Formula & Symmetry & System & Theory & Volume [A^3/atom] & measured \\
\hline
Ga3InP4 & P-4m2 & - & GGA-PBEsol & 21.3 & - \\
wurtzite aluminum nitride & - & at 1.5 GPa & PET-OMAD-S (machine-learned potential) & 10.4 & AlN (P63mc) at ambient pressure: volume 10.43 Å³/atom (diffraction) \\
WSrS4 & I4_1/a & - & GGA-PBEsol & 25.4 & - \\
ZnHgS2 & R3m & - & GGA-PBEsol & 22.2 & - \\
PtRuTiSi2 & I-4m2 & - & PET-OMat-S (machine-learned potential) & 15.4 & - \\
NbAsP & Cm & - & rev-vdW-DF2 & 17.3 & - \\
zinc blende ZnS & F-43m & +2% biaxial strain in the (001) plane & PET-OMAD-S (machine-learned potential) & 19.5 & unstrained ZnS (F-43m): volume 20.51 Å³/atom (diffraction) \\
rock-salt ScN & Fm-3m & at 6 GPa & r²SCAN & 11.1 & ScN (Fm-3m) at ambient pressure: volume 11.39 Å³/atom (diffraction) \\